Computed values

r²SCAN gives a (112)-oriented Ta4ZnB surface in P4/nbm, #125 a vacuum work function of 4.0 eV.

HSEsol gives Cu8ZnBe15Ga8Te32 in P-4, #81 an average volume per atom of 24 Å3/atom.

r²SCAN gives C15 YRh2 (remark: +1.30 eV and +1.26 eV on other faces) a r²SCAN adsorption energy of C of 0.87 eV.

r²SCAN gives WPd3 in Pmmm an average volume per atom of 15 Å3/atom.

r²SCAN predicts that a (11-20)-oriented Li3Mg5PbBi3 surface in R3m, #160 has a surface energy of 0.5 J/m^2.

HSE gives In2SiS3 in P-1, #2 a calculated minimum direct band gap of 2.08 eV.

HSE predicts that NdZnSbO in P4/nmm, #129 (remark: 4f levels left out) has a calculated minimum direct band gap of 0.86 eV.

r²SCAN gives a (102)-oriented Nb4GaB surface in P4/mcc, #124 a surface energy of 2.6 J/m^2.

r²SCAN gives the (101) surface of CaZr2N3 in Pnma a surface energy of 1.2 J/m^2.

r2SCAN+rVV10 gives a neutral vacant Al site in ZnAl2Te4 in I-42m, #121 a vacancy-induced change in total magnetic moment of 1 Bohr magnetons.

r²SCAN gives Rb2Cd2TeO6 in C2/m, #12 an E_form of -1.5 eV atom⁻¹.

r2SCAN+rVV10 predicts that Ba2ZnMoO6 in Fm-3m, #225 has a density of 6.70 g/cm³, an energy above the convex hull of competing phases of -22 meV atom⁻¹ and a cohesive energy of 5.59 eV atom⁻¹.

r2SCAN+rVV10 gives a (010) slab of orpiment (As2S3) in P21/c, #14 an ionisation energy of 6.0 eV.

r2SCANh predicts that Pb16Ti15VO48 in I4/mmm, #139 has a calculated band gap of 2.1 eV.

Experimentally, Sr3(PO4)2 (R-3m) has a volume of 12.76 Å³/atom (300 K, diffraction). r²SCAN predicts that Sr3(PO4)2 in C2/c, #15 has an average volume per atom of 15 Å3/atom.

r²SCAN gives CaMg3 in Fm-3m an E_form of -0.1 eV atom⁻¹.

r²SCAN predicts that a (111)-oriented HoGeSi surface in Cmcm, #63 has a surface energy of 0.8 J/m^2.

r²SCAN gives alpha-Th a magnetic moment per atom of 0.0 μ_B/atom.

As measured, SmTaO4 (C2/c) has an optical gap of 3.68 eV (diffuse reflectance). HSE gives SmTaO4 in C2/c (remark: 4f levels left out) a calculated minimum direct band gap of 5.86 eV.

r²SCAN gives SrPdTeO6 in P312, #149 a density of 5.47 g/cm³, an energy above the convex hull of competing phases of -65 meV atom⁻¹ and a cohesive energy of 4.32 eV atom⁻¹.

As measured, SrSnO3 (orthorhombic, Pnma) has a density of 6.56 g/cm³ (powder, X-ray density). r²SCAN predicts that SrSnO3 in R-3, #148 has a density of 5.74 g/cm³, an energy above the convex hull of competing phases of 64 meV atom⁻¹ and a cohesive energy of 5.13 eV atom⁻¹.

r²SCAN gives lacunar spinel GaNb4Se8 an E_form of -1.0 eV atom⁻¹.

the study of a defect (r2SCAN, against HSE06's band edges) gives Cs replacing Ba in Ba3SrTi4O12 in I4mm, #107 an energy of formation of the defect with the Fermi energy at the gap centre, in the growth limit that favours it of 1.38 eV.

RPBE predicts that a (10-11)-oriented Rh6CdSi3As surface in P-6m2, #187 has a DFT-RPBE CO adsorption energy of -1.84 eV.

spin-polarised G0W0 from r2SCAN (with r2SCAN+U's spin-orbit coupling added) predicts that BaSr2Y2Cu2PtO10 in Cm (start: r²SCAN) has an E_g (r²SCAN+G₀W₀+SOC) of 3.00 eV, a conduction band edge spin splitting (r2SCAN+G0W0 with SOC) of 0.09 eV and an energy of the lowest unoccupied d level above the conduction band minimum (G0W0 on r2SCAN, with SOC) of 0.00 eV.

HSE gives TiAl8C7 in R-3m, #166 a magnetic moment per atom of 0.0 μ_B/atom.

r²SCAN predicts that W23RuRh48 in Pm has an E_form of -0.3 eV atom⁻¹.

r2SCAN+rVV10 gives BaPd2Bi2 in P21/m an average volume per atom of 26 Å3/atom.

r2SCAN+rVV10 gives a (100)-oriented La5RuSn2 surface in Pbam, #55 a vacuum work function of 2.6 eV.

r²SCAN gives a (20-1)-oriented Y3Ni19B10 surface in C2/m, #12 (NM calculation) a surface energy of 2.3 J/m^2.

r²SCAN predicts that a (102)-oriented AgZn2GaSe4 surface in I-42m, #121 has a CH4 adsorption energy ΔE_ads in the molecular state from r2SCAN of -0.10 eV.

DD-RSH-CAM with spin-orbit coupling gives Ag2HfS3 in Cmce a calculated band gap of 2.1 eV.